Au1 La1 Pd1 Rh1 (Pmmm) was studied in vdW-DF3-opt1, where its heat of formation equals -0.66 eV/atom.
As1 N1 Sc2 (P4/mmm) was studied in PBEsol, where its density ρ equals 4.725 g/cm3, its avg. NN distance r_NN equals 2.497 Å, its lattice constant a equals 3.531 Å, its unit cell dimension c equals 5.040 Å and its average distance from the Sc site to its 6 nearest neighbors equals 2.505 Å.
Br4 Rb2 Te1 (I4/mmm) (on the lattice of Rb2SeBr4) was studied in PET-OMat-S (machine-learned potential), where its lowest zone-centre optic mode frequency (negative when imaginary) equals 23.41 cm-1.
Ge2 Mg1 Pt1 Sr1 (I-4m2) (+1.5% biaxial strain in the (001) plane) was studied in PBEsol, where its volume per atom equals 20.5 Å^3/atom.
Sc2GeO5 (Cmc21) was studied in HSE12 (remark: without LO-TO splitting), where its highest optical phonon frequency at Γ equals 943 cm-1.
Lu2TaNbO8 (P2) was studied in r²SCAN, where its volume per atom equals 11.8 Å^3/atom.
Ti2 W1 (I4/mmm) was studied in PET-OMAD-S (machine-learned potential), where its heat of formation equals 0.04 eV/atom.
Within PBEsol+SOC, CaCuRuGe2 (I-4m2) is found to have an average DOS within approximately ±0.2 eV of the Fermi level of 0.580 states/eV per atom.
RbAlO2 (rubidium aluminate) (I-42d) was studied in MS1, where its heat of formation equals -2.68 eV/atom.
C5 Hf1 Mo2 Si2 (P3m1) (on the lattice of TiMo2Si2C5) was studied in r2SCAN+SOC, where its average DOS within approximately ±0.2 eV of the Fermi level equals 0.332 states/eV per atom.
Within HSE06, MgCdSeS (Cc) is found to have a calculated band-gap energy of 2.83 eV.
In the lab, unstrained AgInSe2 (I-42d) shows a volume of 27.27 Å³/atom (diffraction). AgInSe2 (silver indium selenide) (R-3m) (+0.75% biaxial strain in the (11-20) plane) was studied in r2SCAN+D4, where its volume per atom equals 22.4 Å^3/atom.